Calculated properties

AM05 run on AlB2-type VB2 [P6/mmm], -0.75% uniaxial strain along [11-20] finished: volume = 7.6 Å³ per atom [expt.: unstrained VB2 (P6/mmm): volume 7.82 Å³/atom (diffraction)]
MACE-MPA-0 (machine-learned potential) run on TaV [Pm-3m] finished: volume = 15.7 Å³ per atom
PET-OMAD-S (machine-learned potential) run on antifluorite magnesium stannide, at p = 0.5 GPa finished: volume = 25.2 Å³ per atom [expt.: Mg2Sn (Fm-3m) at ambient pressure: volume 25.73 Å³/atom (diffraction)]
DFT (LDA) run on cubic aluminum nitride [F-43m] finished: volume = 10.3 Å³ per atom [expt.: AlN (P63mc): volume 10.43 Å³/atom (diffraction)]
DFT-PBEsol run on silica [Cc], at p = 3 GPa finished: volume = 13.5 Å³ per atom [expt.: SiO2 (Cc) at ambient pressure: volume 14.74 Å³/atom (diffraction)]
DFT-PBEsol run on 3R-ScCuO2, at p = 5 GPa finished: volume = 12.2 Å³ per atom [expt.: ScCuO2 (R-3m) at ambient pressure: volume 12.75 Å³/atom (diffraction)]
WC run on zinc-blende ZnS, at p = 6 GPa finished: volume = 18.0 Å³ per atom [expt.: ZnS (F-43m) at ambient pressure: volume 19.84 Å³/atom (diffraction)]
DFT-PBEsol run on NaHg2 [Fd-3m] finished: volume = 25.2 Å³ per atom [expt.: NaHg2 (P6/mmm): volume 23.58 Å³/atom (diffraction)]
PET-OMAD-S (machine-learned potential) run on face-centered cubic sodium finished: volume = 36.4 Å³ per atom [expt.: Na (Im-3m): volume 37.71 Å³/atom (5 K, diffraction)]
DFT (LDA) run on Al3Ag [P4/mmm] finished: volume = 15.8 Å³ per atom
rev-vdW-DF2 run on VTiC [R3m] finished: volume = 11.9 Å³ per atom
DFT (LDA) run on ordered Cs0.75Rb0.25Cl [Pm-3m] finished: volume = 36.8 Å³ per atom
DFT-r2SCAN run on AlB2-type ZrB2 [P6/mmm] finished: volume = 10.3 Å³ per atom [expt.: volume 10.18 Å³/atom (diffraction)]
DFT-PBE run on HgZn2S2Te [P3m1] finished: volume = 25.5 Å³ per atom
PET-MAD-S 1.6 (machine-learned potential) run on MoWC2 [R-3m] finished: volume = 10.4 Å³ per atom
Tersoff (force field) run on zinc-blende GaAs [F-43m], -2.4% uniaxial strain along [110] finished: volume = 22.3 Å³ per atom [expt.: unstrained GaAs (F-43m): volume 22.59 Å³/atom (diffraction)]
SevenNet-0 (machine-learned potential) run on cubic trivanadium silicide finished: volume = 13.0 Å³ per atom [expt.: volume 13.24 Å³/atom (diffraction)]
DFT-r2SCAN run on antiperovskite Na3OCl, (001) biaxial strain, ε = +1% finished: volume = 18.0 Å³ per atom [expt.: unstrained Na3OCl (Pm-3m): volume 18.18 Å³/atom (diffraction)]
DFT-PBEsol run on trinickel silicide [Pm-3m], +0.8% [111] uniaxial strain finished: volume = 10.4 Å³ per atom
DFT (LDA) run on rock-salt CaS [Fm-3m] finished: volume = 21.5 Å³ per atom [expt.: volume 23.03 Å³/atom (diffraction)]
DFT-PBEsol run on FeSi-type PdAl finished: volume = 14.3 Å³ per atom
DFT-PBEsol run on WV2 [Fd-3m] finished: volume = 13.8 Å³ per atom
PET-OMat-S (machine-learned potential) run on NaNCO [R3m], (11-20) biaxial strain, ε = +2% finished: volume = 15.2 Å³ per atom [expt.: unstrained NaNCO (R3m): volume 13.93 Å³/atom (diffraction)]
PET-OMAD-S (machine-learned potential) run on IrCu [P-6m2] finished: volume = 13.0 Å³ per atom
DFT-r2SCAN run on CaAl6 [Pm-3m] finished: volume = 32.6 Å³ per atom
DFT (LDA) run on cooperite (platinum(II) sulfide), -0.75% [001] uniaxial strain finished: volume = 18.0 Å³ per atom [expt.: unstrained PtS (P42/mmc): volume 18.36 Å³/atom (diffraction)]
DFT-PBE run on AlMo3 [P4/mmm] finished: volume = 15.6 Å³ per atom
DFT-PBEsol run on hexagonal magnesium diboride, (11-20) biaxial strain, ε = -0.8% finished: volume = 9.3 Å³ per atom [expt.: unstrained MgB2 (P6/mmm): volume 9.68 Å³/atom (diffraction)]
RPBE run on hexagonal titanium diboride, (0001) biaxial strain, ε = -1.5% finished: volume = 8.5 Å³ per atom [expt.: unstrained TiB2 (P6/mmm): volume 8.59 Å³/atom (diffraction)]
DFT-PBE run on ordered Cs0.75K0.25F [Pm-3m] finished: volume = 26.7 Å³ per atom
r2SCAN+D3(BJ) run on magnesium germanium nitride [P3m1], (0001) biaxial strain, ε = -0.75% finished: volume = 11.7 Å³ per atom
DFT-PBEsol run on BeHgS2 [R3m], +2.4% [0001] uniaxial strain finished: volume = 19.3 Å³ per atom